DFT results

formula & space group & system & theory & remark & volume [Å³/atom] & experiment \\
\hline
BaAu2In2 & I4/mmm, #139 & - & r2SCAN & - & 26 & BaAu2In2 (Pnma): volume 25.51 Å³/atom (293 K, diffraction) \\
PdNiIn3 & P3m1, #156 & - & TM & - & 18 & - \\
copper(I) phosphide (Cu3P) & Pm-3m, #221 & - & SevenNet-l3i5 (machine-learned potential) & - & 21 & Cu3P (P63cm): volume 12.61 Å³/atom (diffraction) \\
Li3Au3H4F2 & Cm & - & r2SCAN50 & - & 12 & - \\
Mg2Pb2SnS5 & R3m, #160 & - & HSE06 & - & 23 & - \\
pyrite-type zinc peroxide & - & - & AM05 & - & 10 & - \\
InB3Sb2As2 & Amm2, #38 & - & PBEsol & - & 19 & - \\
Cd3Sc3As3Se2S & Cm & - & SevenNet-l3i5 (machine-learned potential) & - & 29 & - \\
Rb2NaAgTiS4 & C222 & - & LAK & - & 29 & - \\
ScAlN2 & P4/nmm, #129 & - & r2SCAN & - & 10 & - \\
CuGeAsTe & R3m, #160 & - & PBEsol & - & 24 & - \\
LiScSTe & Cc, #9 & - & vdW-DF3-opt1 & - & 27 & - \\
FrGaO2 & I-42d & -1.2% biaxial strain in the (001) plane & r2SCAN+D3(BJ)-ATM & - & 18 & - \\
alpha-ThSi2-type lanthanum disilicide & - & - & PBEsol & - & 21 & - \\
Al3Ni2 & Cmmm, #65 & - & PBEsol & - & 13 & - \\
FeCo2PtN & P4/mmm, #123 & - & TM & - & 11 & - \\
ZrAu5P & P4/mmm & - & PET-MAD-S 1.6 (machine-learned potential) & - & 19 & - \\
NiIn2 & I4/mcm & - & r2SCAN+rVV10 & - & 18 & - \\
TaGaSeCl4 & C2, #5 & - & rev-vdW-DF2 & - & 26 & - \\
Nb3CO2 & Amm2, #38 & - & MACE-MPA-0 (machine-learned potential) & doubtful: it relaxed to a cell whose proportions differ from the given one's by over 8% & 11 & - \\
Ti4VC4 & I4/m, #87 & - & PBEsol & - & 11 & - \\
Ge & P42/mnm & - & MS-PBEl & - & 26 & Ge (Fd-3m): volume 22.64 Å³/atom (298 K, diffraction) \\
ZrRh2Pd & P4/mmm & - & r2SCAN-L & - & 16 & - \\
Pd4InGaAl4 & C2/m, #12 & uniaxial [001] strain of -2% & HSE06 & - & 17 & - \\
HfSeH2 & R3m, #160 & - & r2SCAN+SOC & - & 12 & - \\
SnSb2Te4 & R-3m, #166 & - & r2SCAN+rVV10 & - & 32 & volume 31.94 Å³/atom (diffraction) \\
V2Ru3In & P4/mmm, #123 & - & HSE06 & - & 14 & - \\
NbRuCo2 & P4/mmm, #123 & - & LDA & - & 12 & - \\
HfZrTiTeSe5 & P1, #1 & - & rVV10 & - & 26 & - \\
BaMnSi & P4/nmm, #129 & - & r2SCAN+D3(BJ) & - & 30 & - \\
rock-salt CaTe & Fm-3m & - & PBEsol+D3(BJ) & - & 30 & volume 31.93 Å³/atom (diffraction) \\
Ti5WCu2 & I4/mmm, #139 & - & PET-OMat-S (machine-learned potential) & - & 16 & - \\